| Formula | Symmetry | System | expt. | Method | Remark | Result |
|---|---|---|---|---|---|---|
| HfTa3NbC5 | I4mm | +1.5% biaxial strain in the (100) plane | - | SevenNet-l3i5 (machine-learned potential) | - | volume per atom 11.8 Å³ per atom |
| NaBi2 | Fd-3m | - | - | r2SCAN | - | volume per atom 34.2 Å³ per atom |
| tetragonal ThIr2Si2 | #129 | biaxially strained by +3% in the (001) plane | - | SevenNet-0 (machine-learned potential) | without LO-TO splitting | highest-frequency Γ mode without LO–TO splitting 369 cm^-1 |
| B2 AgMg | #221 | - | volume 16.85 Å³/atom (diffraction) | PBE | - | volume per atom 18.5 Å³ per atom |
| orthorhombic La3Ti2N3O4 | #71 | cell parameters taken from La3Sn2N3O4 | - | PBE | - | mean nearest-neighbor separation 2.209 Å; average distance from the Ti site to its 6 nearest neighbors 2.104 Å |
| wurtzite cuprous chloride | - | - | - | PBE | - | lowest zone-center optical phonon frequency (negative if imaginary) 30.22 cm^-1 |
| TaAl5 | R-3c | - | - | EAM (force field) | doubtful: it relaxed to a cell whose proportions differ from the given one's by over 8% | volume per atom 16.8 Å³ per atom |
| monoclinic NbMoAs4 | #8 | - | - | PBEsol | - | DOS within ~0.2 eV of EF 0.474 states/eV per atom |
| tetragonal Co4SO7 | #119 | - | - | PBE+U | - | maximum atom-resolved spin moment 2.480 Bohr magnetons |
| HfWSe5 | I4mm | - | - | LDA | doubtful: it includes the strain energy of another functional's geometry | E_form -0.06 eV/atom |
| Mn2P2O7 | P21/c | +0.8% biaxial strain in the (001) plane | unstrained Mn2P2O7 (C2/m): volume 11.45 Å³/atom (diffraction) | LDA | not the ground state | volume per atom 11.0 Å³ per atom |
| hexagonal indium(III) nitride (InN) | #187 | - | - | PBE+D3 | doubtful: it includes the strain energy of another functional's geometry | relative energy vs. the sphalerite-type polymorph 538.6 meV atom⁻¹ |
| rhombohedral BST50 (BaSrTi2O6) | #160 | - | BaSrTi2O6 (alloy, Pm-3m): band gap 3.46 eV (film, optical absorption edge) | PBEsol | - | calculated band gap 2.07 eV |
| rhombohedral Zr2IrAuSn2 | #160 | - | - | PBEsol | - | E_form -0.78 eV/atom |
| orthorhombic Pt7Si4 | #44 | biaxially strained by +0.5% in the (100) plane | - | PBEsol | - | longest Pt–neighbour distance in the first coordination sphere 2.955 Å; lattice strain Δd/d0 of the (100) planes -0.751 % |
| monoclinic ordered Na0.5Li0.5O2 | #10 | - | - | SevenNet-l3i5 (machine-learned potential) | - | E_form -0.86 eV/atom |
| orthorhombic ordered NiGe0.5Si0.5 | #25 | - | - | PBE | doubtful: it includes the strain energy of another functional's geometry | E_form -0.28 eV/atom |
| tetragonal IrMn | #123 | biaxially strained by +2.4% in the (001) plane | - | PBE | - | total magnetic moment per atom 0.00 Bohr magnetons per atom |
| H3Cu2O3Cl | R-3m | +2.4% biaxial strain in the (10-10) plane, other dimensions held | - | r2SCAN | - | mean nearest-neighbor separation 1.333 Å; shortest Cu–X distance (X in the first shell) 1.937 Å; longest Cu–neighbour distance in the first coordination sphere 2.427 Å |
| C15 ScAl2 | #227 | - | formation enthalpy -141.6 kJ/mol (reaction calorimetry) | PBE | - | E_form -0.49 eV/atom |
| GeSb2Se2Te2 | - | atomically thin sheet, εyy = +2%, other strain components zero, y in-plane and ⊥ shortest lattice vector | - | rVV10 | - | strain-induced change in total energy 2.171 meV atom⁻¹; σ2D (uniaxial, tensile positive) 1.585 N/m |
| trigonal ZrSi4C5 | #156 | - | - | GFN1-xTB (tight binding) | - | electron band mass 5.55 m0 |
| TiPtS2Se2 | P-3m1 | - | - | LDA | - | DOS within ~0.2 eV of EF 0.246 states/eV per atom |
| Sn2GePb | P3m1 | -3% uniaxial strain along [0001], other dimensions held | - | SCAN | doubtful | strain-induced change in total energy 8.735 meV atom⁻¹ |